Relaxed structures from a DFT study of interstitial Ru in MoTe2 (P63/mmc)

They can include metastable forms and reference structures, such as a clean host or a free molecule. Learned potentials proposed many of the starting structures, and made any amorphous part.

A periodic cell (Mo38RuTe76, charge -1, atomic moments summing to 0.8 μB), relaxed in r2SCAN+rVV10:
115
Lattice="-12.3977 -9.2029 0 -14.1688 6.1353 0 -7.0844 0 -14.1809" pbc="T T T"
Ru -30.108 -1.021 -13.596
Te -17.824 -8.244 -12.422
Te -26.549 -5.131 -12.411
Te -23.017 -5.112 -12.405
Te -19.477 -5.115 -12.412
Te -15.941 -4.979 -12.423
Te -28.221 -2.105 -12.422
Te -24.764 -2.044 -12.408
Te -21.237 -2.043 -12.405
Te -17.72 -2.021 -12.407
Te -14.155 -2.022 -12.411
Te -10.627 -2.047 -12.405
Te -26.571 1.021 -12.414
Te -23.027 1.014 -12.408
Te -19.485 1.032 -12.406
Te -15.938 1.028 -12.406
Te -12.395 1.026 -12.418
Te -8.879 1.026 -12.408
Te -21.268 4.07 -12.412
Te -17.709 4.097 -12.414
Mo -15.936 -7.156 -10.649
Mo -19.526 -7.138 -10.598
Mo -28.329 -4.137 -10.603
Mo -24.79 -4.089 -10.613
Mo -21.24 -4.092 -10.612
Mo -17.748 -4.06 -10.598
Mo -14.13 -4.058 -10.601
Mo -26.515 -1.003 -10.599
Mo -23.009 -1.03 -10.606
Mo -19.475 -1.007 -10.605
Mo -15.936 -1.019 -10.613
Mo -12.397 -1.006 -10.61
Mo -8.854 -1.021 -10.614
Mo -24.801 2.037 -10.616
Mo -21.265 2.042 -10.608
Mo -14.153 2.04 -10.611
Mo -10.637 2.039 -10.608
Mo -17.711 2.057 -10.616
Mo -19.489 5.064 -10.602
Te -17.699 -8.176 -8.855
Te -15.936 -5.119 -8.855
Te -28.341 -2.04 -8.856
Te -23.018 -5.112 -8.822
Te -19.488 -5.109 -8.797
Te -12.389 -5.105 -8.802
Te -24.774 -2.051 -8.802
Te -21.24 -2.046 -8.811
Te -17.704 -2.026 -8.804
Te -14.162 -2.026 -8.804
Te -10.626 -2.046 -8.823
Te -23.03 1.019 -8.815
Te -19.481 1.036 -8.815
Te -15.938 1.031 -8.823
Te -12.396 1.023 -8.804
Te -8.87 1.018 -8.803
Te -21.268 4.084 -8.804
Te -17.709 4.084 -8.8
Te -14.153 4.081 -8.808
Te -15.952 -7.157 -5.35
Te -12.432 -7.152 -5.383
Te -24.805 -4.123 -5.38
Te -21.249 -4.12 -5.38
Te -10.651 -4.071 -5.379
Te -23.028 -1.023 -5.366
Te -19.46 -1.016 -5.38
Te -21.235 2.063 -5.381
Te -19.483 -7.17 -5.347
Te -17.71 -4.093 -5.345
Te -14.175 -4.086 -5.341
Te -15.934 -1.023 -5.342
Te -12.404 -1.02 -5.341
Te -8.86 -1.024 -5.34
Te -5.311 -1.02 -5.344
Te -17.71 2.041 -5.338
Te -14.176 2.033 -5.343
Te -10.632 2.037 -5.34
Te -15.947 5.107 -5.344
Mo -14.178 -8.173 -3.558
Mo -23.027 -5.105 -3.561
Mo -19.49 -5.122 -3.558
Mo -12.393 -5.119 -3.561
Mo -8.858 -5.057 -3.606
Mo -24.85 -2.076 -3.609
Mo -21.207 -2.076 -3.607
Mo -7.079 -2.05 -3.554
Mo -17.712 -2.038 -3.556
Mo -10.638 -2.049 -3.551
Mo -19.495 1.015 -3.559
Mo -14.167 4.081 -3.556
Mo -15.942 -5.118 -3.548
Mo -14.169 -2.044 -3.541
Mo -15.94 1.016 -3.54
Mo -12.404 1.021 -3.541
Mo -8.856 1.021 -3.545
Mo -5.315 1.022 -3.544
Mo -17.715 4.089 -3.545
Te -23.03 -1.027 -1.904
Te -12.392 -7.17 -1.769
Te -24.801 -4.078 -1.77
Te -21.251 -4.08 -1.768
Te -17.717 -4.09 -1.76
Te -14.162 -4.101 -1.753
Te -10.616 -4.099 -1.765
Te -7.102 -4.099 -1.765
Te -19.496 -1.035 -1.768
Te -8.858 -1.03 -1.754
Te -17.724 2.037 -1.753
Te -10.628 2.055 -1.753
Te -15.939 5.115 -1.758
Te -15.941 -7.158 -1.749
Te -15.946 -1.031 -1.744
Te -12.397 -1.025 -1.744
Te -5.318 -1.026 -1.75
Te -14.172 2.047 -1.745
Te -7.088 2.046 -1.749

A periodic cell (Mo38RuTe76, charge +2), relaxed in r2SCAN+rVV10:
115
Lattice="-12.3977 -9.2029 0 -14.1688 6.1353 0 -7.0844 0 -14.1809" pbc="T T T"
Te -17.549 3.988 -12.564
Te -17.577 -8.319 -12.482
Te -23.079 -5.073 -12.48
Te -28.235 -2.146 -12.542
Te -10.822 -2.11 -12.539
Te -17.79 -1.903 -12.536
Te -12.459 0.979 -12.453
Te -26.526 -5.147 -12.43
Te -19.593 -5.034 -12.433
Te -14.28 -2.086 -12.441
Te -24.796 -2.01 -12.427
Te -21.295 -1.966 -12.415
Te -26.647 0.999 -12.422
Te -15.967 0.999 -12.424
Te -23.08 1.097 -12.449
Te -19.543 1.112 -12.438
Te -16.103 -5.174 -12.336
Te -8.952 1.058 -12.289
Te -21.298 4.236 -12.345
Mo -15.689 -7.425 -10.634
Mo -18.082 -6.38 -10.638
Mo -28.316 -4.131 -10.636
Mo -24.789 -4.065 -10.637
Mo -14.245 -4.108 -10.635
Mo -21.396 -4.034 -10.639
Mo -17.894 -3.755 -10.637
Mo -26.615 -1.055 -10.635
Mo -12.49 -1.084 -10.636
Mo -9.259 -1.149 -10.637
Mo -16.031 -1.048 -10.636
Mo -23.065 -0.923 -10.637
Mo -19.486 -0.923 -10.636
Ru -7.039 0.268 -10.639
Mo -14.19 2.005 -10.637
Mo -24.87 2.074 -10.636
Mo -21.316 2.102 -10.636
Mo -17.738 2.084 -10.636
Mo -10.804 2.147 -10.638
Mo -19.059 4.944 -10.636
Te -8.953 1.056 -8.985
Te -16.104 -5.173 -8.935
Te -21.295 -1.966 -8.86
Te -7.126 -1.899 -8.931
Te -17.579 -8.319 -8.792
Te -23.075 -5.072 -8.796
Te -12.477 -5.136 -8.847
Te -19.594 -5.034 -8.841
Te -14.28 -2.085 -8.831
Te -24.794 -2.01 -8.844
Te -15.965 0.998 -8.849
Te -12.457 0.98 -8.821
Te -23.081 1.097 -8.822
Te -19.542 1.111 -8.833
Te -14.127 4.055 -8.843
Te -28.234 -2.145 -8.728
Te -10.82 -2.109 -8.734
Te -17.79 -1.903 -8.737
Te -17.548 3.988 -8.71
Te -19.469 -7.163 -5.353
Te -21.248 -4.085 -5.356
Te -10.622 2.038 -5.356
Te -15.93 -7.155 -5.331
Te -12.396 -7.157 -5.331
Te -24.799 -4.089 -5.342
Te -17.701 -4.085 -5.345
Te -14.174 -4.091 -5.338
Te -10.637 -4.091 -5.337
Te -23.028 -1.021 -5.347
Te -19.485 -1.014 -5.344
Te -15.937 -1.016 -5.336
Te -12.406 -1.022 -5.337
Te -8.858 -1.026 -5.35
Te -5.308 -1.033 -5.33
Te -17.709 2.042 -5.328
Te -14.173 2.049 -5.339
Te -21.259 2.05 -5.346
Te -15.938 5.11 -5.325
Mo -23.017 -5.117 -3.562
Mo -19.475 -5.114 -3.562
Mo -8.858 -5.11 -3.55
Mo -21.254 -2.043 -3.554
Mo -8.848 1.021 -3.559
Mo -14.164 -8.181 -3.534
Mo -15.939 -5.11 -3.537
Mo -12.402 -5.111 -3.538
Mo -24.791 -2.046 -3.543
Mo -17.711 -2.039 -3.548
Mo -14.174 -2.046 -3.542
Mo -10.629 -2.041 -3.547
Mo -7.091 -2.048 -3.545
Mo -19.492 1.028 -3.545
Mo -15.937 1.025 -3.535
Mo -12.399 1.03 -3.55
Mo -5.309 1.022 -3.545
Mo -17.709 4.087 -3.533
Mo -14.168 4.089 -3.539
Te -24.781 -4.102 -1.758
Te -21.245 -4.095 -1.771
Te -17.718 -4.086 -1.754
Te -23.019 -1.021 -1.755
Te -19.485 -1.021 -1.756
Te -12.402 -1.015 -1.754
Te -8.857 -1.017 -1.756
Te -5.321 -1.022 -1.75
Te -10.617 2.042 -1.766
Te -7.083 2.048 -1.758
Te -15.938 -7.159 -1.742
Te -12.389 -7.159 -1.742
Te -14.169 -4.087 -1.741
Te -10.625 -4.086 -1.749
Te -7.094 -4.091 -1.746
Te -15.943 -1.023 -1.743
Te -17.718 2.038 -1.745
Te -14.164 2.05 -1.741
Te -15.938 5.112 -1.736

A periodic cell (Mo38RuTe76, atomic moments summing to 1.8 μB), relaxed in r2SCAN+rVV10:
115
Lattice="-12.3977 -9.2029 0 -14.1688 6.1353 0 -7.0844 0 -14.1809" pbc="T T T"
Te -17.551 -8.325 -12.479
Te -23.085 -5.083 -12.465
Te -28.224 -2.15 -12.533
Te -10.833 -2.123 -12.529
Te -17.798 -1.903 -12.533
Te -12.469 0.967 -12.454
Te -17.575 3.984 -12.536
Te -26.54 -5.16 -12.42
Te -19.602 -5.029 -12.425
Te -14.287 -2.101 -12.436
Te -24.792 -2.021 -12.431
Te -21.299 -1.965 -12.415
Te -26.666 0.983 -12.431
Te -15.964 0.986 -12.434
Te -23.094 1.096 -12.436
Te -19.544 1.112 -12.43
Te -16.122 -5.178 -12.339
Te -8.971 1.042 -12.308
Te -21.325 4.224 -12.332
Mo -15.687 -7.412 -10.636
Mo -18.102 -6.391 -10.636
Mo -28.32 -4.136 -10.635
Mo -24.801 -4.07 -10.636
Mo -14.262 -4.13 -10.637
Mo -21.398 -4.027 -10.636
Mo -17.904 -3.753 -10.635
Mo -9.256 -1.155 -10.636
Mo -26.6 -1.065 -10.637
Mo -16.036 -1.052 -10.637
Mo -12.503 -1.091 -10.637
Mo -23.069 -0.934 -10.636
Mo -19.493 -0.924 -10.635
Ru -7.059 0.389 -10.636
Mo -14.198 1.981 -10.637
Mo -24.92 2.058 -10.636
Mo -21.322 2.103 -10.634
Mo -17.704 2.054 -10.635
Mo -10.819 2.125 -10.637
Mo -19.153 4.921 -10.635
Te -8.971 1.043 -8.965
Te -16.121 -5.176 -8.933
Te -21.299 -1.965 -8.857
Te -7.159 -1.91 -8.939
Te -14.141 4.042 -8.851
Te -17.551 -8.326 -8.793
Te -12.496 -5.153 -8.842
Te -23.083 -5.084 -8.808
Te -19.601 -5.031 -8.846
Te -14.287 -2.101 -8.838
Te -24.791 -2.02 -8.841
Te -15.963 0.985 -8.838
Te -12.468 0.967 -8.82
Te -23.096 1.096 -8.835
Te -19.542 1.111 -8.839
Te -28.223 -2.148 -8.739
Te -10.834 -2.123 -8.744
Te -17.796 -1.903 -8.738
Te -17.575 3.985 -8.734
Te -19.47 -7.162 -5.356
Te -21.251 -4.084 -5.353
Te -8.86 -1.026 -5.353
Te -10.625 2.041 -5.355
Te -15.926 -7.155 -5.332
Te -12.394 -7.158 -5.328
Te -24.799 -4.088 -5.34
Te -17.702 -4.085 -5.346
Te -14.172 -4.092 -5.338
Te -10.636 -4.094 -5.337
Te -23.026 -1.022 -5.343
Te -19.485 -1.015 -5.343
Te -15.937 -1.017 -5.337
Te -12.407 -1.022 -5.339
Te -5.308 -1.032 -5.337
Te -21.259 2.049 -5.348
Te -17.71 2.043 -5.332
Te -14.173 2.051 -5.341
Te -15.936 5.112 -5.327
Mo -23.018 -5.117 -3.557
Mo -19.477 -5.113 -3.561
Mo -12.4 1.029 -3.55
Mo -8.849 1.022 -3.56
Mo -14.163 -8.181 -3.531
Mo -15.939 -5.109 -3.537
Mo -12.402 -5.111 -3.535
Mo -8.858 -5.11 -3.548
Mo -24.789 -2.046 -3.537
Mo -21.252 -2.043 -3.55
Mo -17.71 -2.04 -3.548
Mo -14.174 -2.046 -3.542
Mo -10.63 -2.042 -3.548
Mo -7.09 -2.047 -3.548
Mo -19.491 1.027 -3.545
Mo -15.936 1.024 -3.537
Mo -5.309 1.022 -3.548
Mo -17.709 4.088 -3.536
Mo -14.168 4.09 -3.537
Te -24.783 -4.103 -1.751
Te -21.245 -4.097 -1.765
Te -17.718 -4.087 -1.752
Te -19.481 -1.02 -1.753
Te -12.402 -1.015 -1.753
Te -8.856 -1.017 -1.758
Te -5.321 -1.022 -1.752
Te -10.619 2.04 -1.763
Te -7.083 2.046 -1.759
Te -15.94 -7.158 -1.742
Te -12.389 -7.159 -1.736
Te -14.171 -4.086 -1.739
Te -10.625 -4.085 -1.747
Te -7.092 -4.089 -1.746
Te -23.016 -1.02 -1.749
Te -15.942 -1.022 -1.742
Te -17.716 2.039 -1.746
Te -14.165 2.048 -1.74
Te -15.94 5.111 -1.734

A periodic cell (Mo38RuTe76, charge -2), relaxed in r2SCAN+rVV10:
115
Lattice="-12.3977 -9.2029 0 -14.1688 6.1353 0 -7.0844 0 -14.1809" pbc="T T T"
Te -17.529 -8.368 -12.517
Te -19.585 -4.996 -12.453
Te -28.236 -2.139 -12.512
Te -10.789 -2.12 -12.505
Te -17.775 -1.9 -12.528
Te -12.458 0.962 -12.462
Te -17.609 3.985 -12.499
Te -26.538 -5.161 -12.415
Te -23.056 -5.105 -12.439
Te -14.256 -2.098 -12.43
Te -24.786 -2.033 -12.434
Te -21.288 -1.953 -12.424
Te -26.66 0.976 -12.43
Te -15.941 0.985 -12.439
Te -8.974 1.014 -12.357
Te -23.096 1.077 -12.437
Te -19.528 1.099 -12.429
Te -16.114 -5.162 -12.328
Te -21.314 4.157 -12.337
Mo -15.729 -7.367 -10.635
Mo -18.217 -6.433 -10.636
Mo -28.318 -4.139 -10.635
Mo -24.789 -4.074 -10.637
Mo -14.249 -4.127 -10.636
Mo -21.355 -3.993 -10.637
Mo -17.889 -3.753 -10.636
Mo -9.172 -1.152 -10.636
Mo -26.584 -1.076 -10.636
Mo -12.477 -1.081 -10.635
Mo -23.063 -0.95 -10.636
Mo -16.015 -1.044 -10.636
Mo -19.481 -0.935 -10.635
Ru -7.052 0.718 -10.637
Mo -24.918 2.041 -10.635
Mo -17.678 2.027 -10.635
Mo -14.18 1.97 -10.636
Mo -21.321 2.066 -10.635
Mo -10.81 2.078 -10.635
Mo -19.26 4.945 -10.635
Te -16.113 -5.162 -8.943
Te -7.147 -1.978 -8.934
Te -8.973 1.013 -8.915
Te -14.139 4.041 -8.858
Te -17.528 -8.368 -8.756
Te -12.492 -5.16 -8.84
Te -23.055 -5.103 -8.834
Te -19.585 -4.995 -8.818
Te -28.234 -2.138 -8.758
Te -14.257 -2.099 -8.842
Te -10.789 -2.12 -8.766
Te -24.785 -2.034 -8.838
Te -21.288 -1.954 -8.85
Te -15.941 0.985 -8.833
Te -12.458 0.962 -8.81
Te -23.097 1.076 -8.834
Te -19.53 1.099 -8.841
Te -17.61 3.986 -8.772
Te -17.774 -1.901 -8.743
Te -19.468 -7.163 -5.359
Te -8.853 -1.031 -5.356
Te -21.254 2.041 -5.352
Te -10.623 2.04 -5.355
Te -15.921 -7.159 -5.334
Te -12.388 -7.165 -5.327
Te -24.795 -4.092 -5.34
Te -21.249 -4.088 -5.35
Te -17.698 -4.09 -5.346
Te -14.167 -4.098 -5.341
Te -10.631 -4.1 -5.339
Te -23.02 -1.029 -5.341
Te -19.48 -1.02 -5.343
Te -15.931 -1.023 -5.338
Te -12.4 -1.027 -5.343
Te -5.306 -1.039 -5.341
Te -17.705 2.038 -5.334
Te -14.169 2.047 -5.342
Te -15.934 5.108 -5.333
Mo -23.016 -5.12 -3.553
Mo -19.473 -5.117 -3.558
Mo -8.846 1.017 -3.562
Mo -5.307 1.018 -3.552
Mo -14.159 -8.188 -3.531
Mo -15.935 -5.114 -3.538
Mo -12.397 -5.116 -3.535
Mo -8.851 -5.116 -3.547
Mo -24.784 -2.051 -3.533
Mo -14.168 -2.051 -3.543
Mo -7.086 -2.054 -3.549
Mo -21.247 -2.048 -3.546
Mo -17.706 -2.045 -3.546
Mo -10.624 -2.046 -3.55
Mo -19.486 1.022 -3.544
Mo -15.931 1.02 -3.538
Mo -12.396 1.023 -3.55
Mo -17.704 4.085 -3.537
Mo -14.166 4.085 -3.538
Te -21.242 -4.101 -1.757
Te -12.396 -1.02 -1.752
Te -8.851 -1.022 -1.757
Te -5.317 -1.026 -1.752
Te -10.615 2.035 -1.76
Te -7.08 2.041 -1.759
Te -15.939 -7.163 -1.743
Te -12.386 -7.163 -1.733
Te -24.783 -4.109 -1.747
Te -17.712 -4.093 -1.748
Te -14.167 -4.091 -1.739
Te -10.62 -4.088 -1.747
Te -7.088 -4.095 -1.743
Te -23.01 -1.023 -1.744
Te -19.475 -1.025 -1.749
Te -15.936 -1.026 -1.743
Te -17.711 2.036 -1.745
Te -14.162 2.043 -1.737
Te -15.935 5.105 -1.731

A periodic cell (Mo38RuTe76, charge -1, atomic moments summing to 0.9 μB), relaxed in r2SCAN+rVV10:
115
Lattice="-12.3977 -9.2029 0 -14.1688 6.1353 0 -7.0844 0 -14.1809" pbc="T T T"
Te -17.534 -8.361 -12.524
Te -19.605 -5.012 -12.456
Te -28.245 -2.135 -12.511
Te -10.811 -2.113 -12.509
Te -17.798 -1.904 -12.528
Te -17.624 3.992 -12.496
Te -26.558 -5.157 -12.423
Te -23.083 -5.101 -12.447
Te -14.282 -2.094 -12.434
Te -24.803 -2.031 -12.432
Te -21.304 -1.966 -12.416
Te -26.668 0.988 -12.431
Te -15.973 0.993 -12.433
Te -12.478 0.967 -12.449
Te -8.988 1.019 -12.37
Te -23.105 1.078 -12.44
Te -19.556 1.098 -12.438
Te -16.129 -5.163 -12.323
Te -21.332 4.183 -12.327
Mo -15.741 -7.375 -10.634
Mo -18.221 -6.431 -10.634
Mo -28.325 -4.137 -10.634
Mo -24.816 -4.078 -10.636
Mo -14.259 -4.12 -10.634
Mo -21.381 -4.02 -10.636
Mo -17.917 -3.758 -10.635
Mo -26.597 -1.058 -10.635
Mo -12.504 -1.087 -10.635
Mo -9.21 -1.125 -10.635
Mo -16.038 -1.049 -10.635
Mo -23.079 -0.948 -10.636
Mo -19.499 -0.928 -10.635
Ru -7.067 0.7 -10.635
Mo -24.915 2.049 -10.635
Mo -17.728 2.03 -10.634
Mo -14.207 1.989 -10.635
Mo -21.335 2.068 -10.634
Mo -10.81 2.09 -10.635
Mo -19.262 4.971 -10.633
Te -16.128 -5.163 -8.945
Te -21.305 -1.966 -8.855
Te -7.165 -1.952 -8.941
Te -8.988 1.02 -8.9
Te -23.082 -5.099 -8.825
Te -12.498 -5.148 -8.84
Te -19.604 -5.009 -8.812
Te -28.243 -2.134 -8.757
Te -14.283 -2.094 -8.835
Te -10.81 -2.113 -8.761
Te -24.803 -2.031 -8.84
Te -15.972 0.991 -8.837
Te -12.477 0.968 -8.822
Te -23.106 1.078 -8.831
Te -19.556 1.097 -8.831
Te -17.623 3.991 -8.771
Te -14.158 4.045 -8.847
Te -17.534 -8.36 -8.744
Te -17.797 -1.904 -8.742
Te -19.469 -7.163 -5.355
Te -8.853 -1.031 -5.352
Te -10.623 2.039 -5.353
Te -15.922 -7.159 -5.333
Te -12.389 -7.164 -5.327
Te -24.794 -4.092 -5.339
Te -21.249 -4.088 -5.349
Te -17.699 -4.09 -5.345
Te -14.168 -4.097 -5.339
Te -10.631 -4.099 -5.336
Te -23.022 -1.028 -5.339
Te -19.482 -1.02 -5.341
Te -15.934 -1.022 -5.339
Te -12.4 -1.027 -5.341
Te -5.308 -1.038 -5.337
Te -21.255 2.044 -5.347
Te -17.707 2.039 -5.334
Te -14.169 2.046 -5.343
Te -15.935 5.108 -5.332
Mo -23.016 -5.121 -3.553
Mo -19.474 -5.116 -3.557
Mo -8.848 1.018 -3.559
Mo -5.306 1.018 -3.55
Mo -14.16 -8.187 -3.532
Mo -15.936 -5.114 -3.538
Mo -12.398 -5.115 -3.534
Mo -8.853 -5.115 -3.545
Mo -24.786 -2.051 -3.534
Mo -14.169 -2.05 -3.543
Mo -7.086 -2.053 -3.545
Mo -21.248 -2.048 -3.545
Mo -17.707 -2.045 -3.547
Mo -10.625 -2.046 -3.547
Mo -19.486 1.022 -3.543
Mo -15.933 1.02 -3.539
Mo -12.397 1.024 -3.549
Mo -17.706 4.084 -3.537
Mo -14.167 4.085 -3.54
Te -21.243 -4.101 -1.758
Te -12.398 -1.02 -1.752
Te -8.852 -1.021 -1.755
Te -5.316 -1.026 -1.751
Te -10.617 2.035 -1.759
Te -7.08 2.041 -1.758
Te -15.939 -7.162 -1.743
Te -12.387 -7.162 -1.735
Te -24.784 -4.108 -1.749
Te -17.713 -4.092 -1.749
Te -14.169 -4.09 -1.74
Te -10.621 -4.089 -1.745
Te -7.088 -4.095 -1.742
Te -23.012 -1.023 -1.745
Te -19.476 -1.025 -1.749
Te -15.938 -1.026 -1.744
Te -17.711 2.036 -1.746
Te -14.163 2.045 -1.741
Te -15.935 5.105 -1.734

A periodic cell (Mo38RuTe76, charge +1, atomic moments summing to 0.9 μB), relaxed in r2SCAN+rVV10:
115
Lattice="-12.3977 -9.2029 0 -14.1688 6.1353 0 -7.0844 0 -14.1809" pbc="T T T"
Te -17.565 3.996 -12.552
Te -17.556 -8.31 -12.485
Te -23.075 -5.077 -12.476
Te -28.217 -2.146 -12.539
Te -10.823 -2.118 -12.531
Te -17.787 -1.91 -12.536
Te -26.527 -5.154 -12.426
Te -19.587 -5.026 -12.427
Te -14.282 -2.091 -12.443
Te -24.786 -2.016 -12.429
Te -21.288 -1.97 -12.417
Te -26.648 0.994 -12.426
Te -15.971 0.996 -12.426
Te -12.456 0.973 -12.448
Te -23.077 1.094 -12.446
Te -19.541 1.104 -12.44
Te -16.102 -5.176 -12.338
Te -8.943 1.053 -12.303
Te -21.304 4.227 -12.335
Mo -15.677 -7.425 -10.636
Mo -18.079 -6.387 -10.636
Mo -28.313 -4.135 -10.636
Mo -24.789 -4.07 -10.636
Mo -14.244 -4.113 -10.636
Mo -21.399 -4.031 -10.636
Mo -17.892 -3.756 -10.635
Mo -26.598 -1.058 -10.636
Mo -12.498 -1.094 -10.637
Mo -9.253 -1.144 -10.637
Mo -16.031 -1.05 -10.637
Mo -23.055 -0.928 -10.636
Mo -19.482 -0.924 -10.636
Ru -7.037 0.315 -10.636
Mo -14.196 1.998 -10.637
Mo -24.878 2.063 -10.636
Mo -21.308 2.092 -10.635
Mo -17.74 2.074 -10.636
Mo -10.797 2.142 -10.637
Mo -19.099 4.944 -10.636
Te -8.945 1.053 -8.969
Te -16.102 -5.175 -8.933
Te -21.287 -1.97 -8.856
Te -7.138 -1.908 -8.936
Te -17.556 -8.311 -8.786
Te -23.075 -5.076 -8.797
Te -12.479 -5.141 -8.844
Te -19.589 -5.028 -8.845
Te -14.282 -2.09 -8.83
Te -24.786 -2.014 -8.843
Te -15.97 0.995 -8.848
Te -12.456 0.973 -8.826
Te -23.078 1.094 -8.825
Te -19.541 1.104 -8.83
Te -14.129 4.048 -8.846
Te -28.216 -2.145 -8.732
Te -10.823 -2.116 -8.741
Te -17.786 -1.908 -8.737
Te -17.564 3.995 -8.72
Te -19.47 -7.161 -5.354
Te -21.25 -4.084 -5.353
Te -10.623 2.041 -5.355
Te -15.928 -7.156 -5.333
Te -12.394 -7.157 -5.329
Te -24.798 -4.087 -5.342
Te -17.702 -4.085 -5.347
Te -14.173 -4.092 -5.341
Te -10.635 -4.094 -5.337
Te -23.026 -1.021 -5.343
Te -19.486 -1.015 -5.343
Te -15.937 -1.017 -5.339
Te -12.406 -1.023 -5.339
Te -8.859 -1.026 -5.35
Te -5.309 -1.032 -5.334
Te -21.26 2.049 -5.346
Te -17.711 2.043 -5.332
Te -14.173 2.05 -5.342
Te -15.937 5.112 -5.327
Mo -23.018 -5.117 -3.559
Mo -19.476 -5.114 -3.56
Mo -12.399 1.028 -3.551
Mo -8.849 1.021 -3.559
Mo -14.163 -8.181 -3.533
Mo -15.939 -5.11 -3.539
Mo -12.402 -5.111 -3.536
Mo -8.857 -5.111 -3.547
Mo -24.79 -2.046 -3.539
Mo -21.252 -2.043 -3.549
Mo -17.711 -2.04 -3.549
Mo -14.174 -2.047 -3.543
Mo -10.629 -2.043 -3.547
Mo -7.09 -2.048 -3.546
Mo -19.49 1.027 -3.544
Mo -15.936 1.023 -3.539
Mo -5.309 1.022 -3.547
Mo -17.709 4.088 -3.535
Mo -14.167 4.089 -3.54
Te -24.783 -4.102 -1.754
Te -21.245 -4.096 -1.766
Te -17.717 -4.086 -1.752
Te -19.481 -1.02 -1.753
Te -12.404 -1.016 -1.755
Te -8.857 -1.017 -1.755
Te -5.321 -1.022 -1.751
Te -10.62 2.04 -1.763
Te -7.083 2.047 -1.758
Te -15.94 -7.158 -1.742
Te -12.389 -7.158 -1.738
Te -14.172 -4.086 -1.741
Te -10.626 -4.085 -1.746
Te -7.092 -4.09 -1.744
Te -23.018 -1.02 -1.749
Te -15.942 -1.022 -1.744
Te -17.715 2.039 -1.747
Te -14.165 2.048 -1.743
Te -15.938 5.111 -1.737

A periodic cell (Mo18RuTe36, atomic moments summing to 1.8 μB), relaxed in r2SCAN+rVV10 with forces of up to 0.25 eV/Å left:
55
Lattice="10.6266 0 0 5.3133 9.2029 0 0 0 14.1809" pbc="T T T"
Te 1.774 1.046 1.745
Te 5.299 1.053 1.746
Te 3.536 4.128 1.728
Te 7.068 4.113 1.745
Te 10.627 4.112 1.746
Te 5.312 7.187 1.738
Te 8.85 7.173 1.741
Te 12.386 7.187 1.742
Te 8.847 1.051 1.753
Mo 3.531 2.084 3.536
Mo 7.066 2.067 3.537
Mo 10.625 2.063 3.536
Mo 5.296 5.139 3.535
Mo 8.844 5.125 3.536
Mo 12.393 5.137 3.534
Mo 7.079 8.198 3.536
Mo 10.611 8.202 3.535
Mo 14.161 8.199 3.535
Te 1.775 1.044 5.327
Te 5.299 1.048 5.328
Te 8.848 1.048 5.318
Te 3.534 4.129 5.341
Te 7.067 4.112 5.329
Te 10.628 4.112 5.325
Te 5.311 7.184 5.33
Te 8.851 7.172 5.33
Te 12.387 7.184 5.326
Te 10.606 1.99 8.706
Te 8.807 4.905 8.721
Te 14.152 8.294 8.66
Te 7.061 1.993 8.766
Te 3.507 2.166 8.822
Te 10.572 8.329 8.775
Te 5.323 5.237 8.914
Te 12.275 5.266 8.936
Te 7.08 8.284 8.87
Mo 8.867 1.009 10.623
Mo 5.298 1.14 10.623
Mo 1.69 1.193 10.624
Mo 10.537 3.826 10.622
Mo 7.081 3.899 10.622
Mo 3.499 4.19 10.621
Mo 10.12 6.442 10.632
Ru 7.721 6.495 10.634
Mo 5.092 7.433 10.625
Mo 12.533 7.548 10.623
Te 5.327 5.237 12.331
Te 12.276 5.264 12.312
Te 3.509 2.168 12.422
Te 7.081 8.289 12.389
Te 7.062 1.992 12.479
Te 10.607 1.989 12.54
Te 8.809 4.897 12.533
Te 10.575 8.334 12.479
Te 14.151 8.294 12.589

A periodic cell (Mo18RuTe36, charge +2), relaxed in HSE06:
55
Lattice="10.6266 0 0 5.3133 9.2029 0 0 0 14.1809" pbc="T T T"
Te 5.415 0.934 1.615
Te 8.997 7.048 1.598
Te 12.305 7.16 1.576
Te 1.93 0.856 1.691
Te 6.982 4.137 1.697
Te 10.501 4.088 1.77
Te 8.819 1.092 1.925
Te 3.416 4.015 1.873
Te 5.299 7.287 1.859
Ru 10.719 0.251 3.531
Mo 3.807 1.723 3.527
Mo 6.908 2.158 3.528
Mo 12.077 2.775 3.529
Mo 5.305 5.123 3.528
Mo 8.662 5.163 3.529
Mo 12.198 5.379 3.529
Mo 7.546 7.996 3.528
Mo 10.641 8.148 3.529
Mo 13.814 8.075 3.53
Te 8.816 1.091 5.134
Te 3.417 4.014 5.182
Te 5.3 7.286 5.201
Te 10.499 4.085 5.286
Te 1.93 0.857 5.368
Te 5.414 0.933 5.442
Te 6.981 4.136 5.359
Te 8.998 7.047 5.458
Te 12.304 7.158 5.482
Te 5.298 5.116 8.847
Te 14.166 8.181 8.849
Te 3.542 2.041 8.853
Te 7.087 2.046 8.855
Te 10.631 2.035 8.853
Te 8.848 5.102 8.856
Te 12.393 5.106 8.852
Te 7.081 8.164 8.856
Te 10.626 8.177 8.862
Mo 1.778 1.016 10.621
Mo 5.319 1.028 10.62
Mo 8.864 1.023 10.622
Mo 3.541 4.091 10.62
Mo 7.074 4.098 10.621
Mo 10.629 4.085 10.622
Mo 8.857 7.15 10.621
Mo 5.307 7.159 10.621
Mo 12.407 7.156 10.621
Te 3.543 2.041 12.388
Te 7.087 2.045 12.387
Te 10.632 2.034 12.39
Te 5.298 5.116 12.394
Te 8.848 5.101 12.386
Te 12.394 5.105 12.389
Te 7.081 8.164 12.385
Te 10.626 8.175 12.379
Te 14.166 8.181 12.392
